First-principles data

K2Ba2O3 (I213) by r²SCAN => volume 20.6 Å^3/atom
InBr (Cmcm) by DD-r2SCANH with spin-orbit coupling => DD-r2SCANH minimum direct gap minus fundamental gap 0.40 eV
KNaHF (R3m) by HSE06 => calculated band gap Eg 4.68 eV
ordered LiBr0.75Cl0.25 (R-3m) by r2SCAN+rVV10 => volume 19.2 Å^3/atom
NbNiP2 (P63/mmc) by r²SCAN => net magnetization 0.00 μ_B/atom
Bi2Se3 (C2/m) by r²SCAN => electronic dielectric constant 17.34; vs experimental value: Bi2Se3 (R-3m): electronic permittivity 29 (in the basal plane, 298 K, free-carrier (Drude) part separated, infrared reflectance oscillator fit)
KLi4Sb4 (Immm) by r2SCAN+rVV10, for the best-conducting or the mean polarisation => lowest plasmon energy ħω_p (highest-conductivity or averaged polarization) 12.91 eV
BaPb(CO3)2 (Pmm2) by DD-r2SCANH with spin-orbit coupling => calculated band gap Eg 5.63 eV
Ti3In (Pm-3n) by linear response in r2SCAN => EPC constant λ calculated with r2SCAN 0.60
GaRhO3 (R3m) by DD-r2SCANH with spin-orbit coupling => calculated band gap Eg 3.59 eV
LuCd2Sn (P4/mmm) by r2SCAN+rVV10 => net magnetization 0.00 μ_B/atom
Mg6SbPN2 (P4/mmm), temperature: 300, carriers: holes, doping: 19 by strained cells' stresses (r2SCAN+rVV10) => longitudinal modulus M passed to AMSET 193 GPa
BiBrCl2 (C2/m) by r2SCAN+D4 => volume 31.6 Å^3/atom
CuAlSeS (I212121), temperature: 300, bands: hse06, carriers: holes, doping: 19 by derived from HSE06 and from r2SCAN's bands fitted to HSE06's (with spin-orbit coupling) => calculated band gap including spin-orbit coupling 2.61 eV
Zr2Ta3Al (R-3c) by isotropic Eliashberg theory in r2SCAN => superconducting critical temperature Tc (isotropic Migdal–Eliashberg, r2SCAN) 5.2 K
CuTeCl (Cmcm) by HSE06 => calculated minimum direct band gap 0.46 eV; vs experimental value: CuTeCl (I41/amd): optical gap 1.4 eV (single crystal, 298 K, spectral reflectance)
MoP2 (I4/mcm) by r²SCAN => volume 14.6 Å^3/atom
Lu2IrPd (I4/mmm) by r²SCAN => ρ(300 K) 6.4 uOhm cm
PaRuSn (F-43m) by r²SCAN (remark: the magnetic order is undecided) => net magnetization 0.21 μ_B/atom
CsLuO2 (R3) by r²SCAN (remark: without LO-TO splitting) => ω_max(Γ) 679 cm⁻¹
hexagonal ZnIn2S4 (P3m1) by r2SCAN+rVV10 => density 4.47 g cm⁻³, energy above the convex hull of competing phases 75 meV per atom, energy of cohesion 3.52 eV atom⁻¹; vs experimental value: ZnIn2S4 ((III)a layered polytype, R3m): density 4.38 g/cm³
LiBe2AlC2 (R3m) by r2SCAN with independent particles and HSE06's gap, where absorption reaches 1 per μm (remark: by direct transitions alone, 1.94 eV above the indirect gap) => optical absorption edge taken at α = 1 μm⁻¹ 3.24 eV
Ge2N3H (Cmc21) by r²SCAN => volume 11.6 Å^3/atom
hexagonal Li2O2 by r²SCAN (remark: without LO-TO splitting) => ω_max(Γ) 835 cm⁻¹; vs experimental value: highest zone-centre phonon 788 cm⁻¹ (powder, Raman)